First-principles data

* BaRhGa (P4/nmm), on the lattice of SrRhGa: MACE-MPA-0 (machine-learned potential) (remark: without LO-TO splitting) highest optical phonon frequency at Γ 216 cm-1
* Hf2Ti2C (P-3m1), on the lattice of Hf2Ti2O: DFT-r2SCAN (remark: without LO-TO splitting) highest optical phonon frequency at Γ 601 cm-1
* CdGaSbSe (R3m), on the lattice of CdGaAsSe: PET-OMat-S (machine-learned potential) (remark: without LO-TO splitting) highest optical phonon frequency at Γ 248 cm-1
* BaPdPO6 (P312): DFT-HSE06 (remark: without LO-TO splitting) highest optical phonon frequency at Γ 766 cm-1
* SrCa2Ga4 (Immm), +3.6% biaxial strain in the (001) plane, other dimensions held: DFT-r2SCAN (remark: doubtful: the k-mesh, or the interpolation on it, may be too coarse; without LO-TO splitting) highest optical phonon frequency at Γ 195 cm-1
* BaAuZn2Ga (Imm2), at 2 GPa: MACE-MPA-0 (machine-learned potential) (remark: without LO-TO splitting) highest optical phonon frequency at Γ 157 cm-1
* zinc molybdate (P2_1/c): HISS (remark: without LO-TO splitting) highest optical phonon frequency at Γ 1075 cm-1 [lab value: ZnMoO4 (P2/c): highest zone-centre phonon 878 cm⁻¹ (powder, FT-Raman)]
* Pd3In (Pm-3m), -0.8% uniaxial strain along [110]: DFT-r2SCAN (remark: without LO-TO splitting) highest optical phonon frequency at Γ 198 cm-1
* Ba2BeN2 (I4/mmm), +1.5% uniaxial strain along [100], other dimensions held: DFT-PBEsol (remark: without LO-TO splitting) highest optical phonon frequency at Γ 1167 cm-1
* rock-salt indium monotelluride, -3% uniaxial strain along [111], other dimensions held: DFT-PBEsol (remark: without LO-TO splitting) highest optical phonon frequency at Γ 99 cm-1
* Pb6HfO8 (Fm-3m): DFT-r2SCAN (remark: without LO-TO splitting) highest optical phonon frequency at Γ 560 cm-1
* Cd2TiO4 (C2/m): DFT-PBEsol (remark: without LO-TO splitting) highest optical phonon frequency at Γ 676 cm-1